Calculated properties

Calculations on cubic Ir3Si in Pm-3m, #221 (with the lattice vectors of Ni3Si) with PBEsol yield an avg. NN distance rNN of 2.447 Å and a mean distance between the iridium site and the 12 closest atoms of 2.447 Å.
Calculations on rhombohedral AlBN2 in R3m, #160 (-1% (11-20) biaxial strain) with PBEsol yield a volume of 8.1 Å³ per atom.
With PBE+D3(BJ), we obtain for rhombohedral ZnCdC2O6 in R-3, #148 an alloy formation enthalpy from the R-3c parent compounds CdCO3 and ZnCO3 of 0.054 meV per atom.
With LDA, we obtain for orthorhombic KSn in Cmcm, #63 a volume of 37.7 Å³ per atom. When KSn (I41/acd) is measured, the volume is 37.93 Å³/atom (295 K, diffraction).
Calculations on trigonal CaMg2Sb2 in P-3m1, #164 (-1.5% (0001) biaxial strain) with PBEsol yield a CBM effective mass of 0.30 mₑ.
Calculations on MgGeN2 in R-3m (+3% biaxial strain in the (0001) plane) with PW91 yield a harmonic mean of the directional hole effective masses of 0.475 mₑ, an E(ε) − E(0) of 25.89 meV per atom and an average in-plane stress (tensile positive) of 13.54 GPa.
Calculations on Zn2SSe in P3m1 (+0.8% biaxial strain in the (0001) plane) with PBE yield a volume of 22.0 Å³ per atom.
Calculations on epsilon-ZrH2 in I4/mmm (-2.4% uniaxial strain along [100]) with PBEsol yield a room-temperature resistivity of 16.7 μΩ cm.
Calculations on delafossite CuScO2 in R-3m with r2SCAN yield a heat of formation of -2.62 eV per atom.
Calculations on hexagonal diamond Si (under uniaxial strain of +1.6% in the [11-20] direction) with PBEsol yield a length of lattice vector c of 6.313 Å, a mass per unit volume of 2.304 g/cm3, an avg. NN distance rNN of 2.349 Å, a shortest Si nearest-neighbour distance of 2.349 Å, a longest Si–X distance (X = first-shell neighbor) of 2.368 Å and a mean transverse normal strain of -0.318 %. In experiments on unstrained Si (diamond cubic, Fd-3m), the density is 2329 kg/m³ (298 K). In experiments on unstrained Si (δ, hP4, P63/mmc), a = 3.8, c = 6.28 Å (metastable, decompressed from β-Si).
Calculations on MgCdSe2 in P-4m2 with WC yield a computed Eg^dir of 1.386 eV.
Calculations on tetragonal RhCuIn2 in P4/mmm, #123 with PBEsol (remark: without LO-TO splitting) yield a maximum zone-center phonon frequency (no LO-TO splitting) of 178 cm^-1.
With PBE, we obtain for monoclinic Fe2Se3S in Pm, #6 an alloy formation enthalpy from the Pnnm parent compounds FeS2 and FeSe2 of 19.77 meV per atom.
With PBE, we obtain for PbF2 in Fm-3m (remark: without LO-TO splitting) a maximum zone-center phonon frequency (no LO-TO splitting) of 238 cm^-1. Experiment gives it a highest zone-centre phonon of 257 cm⁻¹ (300 K, Raman scattering).
Calculations on trigonal BaGaSnH in P3m1, #156 with LDA (remark: doubtful: it includes the strain energy of another functional's geometry) yield a heat of formation of -0.61 eV per atom.
Calculations on cubic perovskite CsCaBr3 in Pm-3m with PBEsol yield a mass per unit volume of 3.808 g/cm3, an avg. NN distance rNN of 3.057 Å, an a-axis length of 5.646 Å and a mean distance between the calcium site and the 6 closest atoms of 2.823 Å. Experiment gives it a = 5.69 Å. Experiment gives CsCaBr3 (Pm-3m) a density of 3.72 g/cm³ (Eu2+-doped).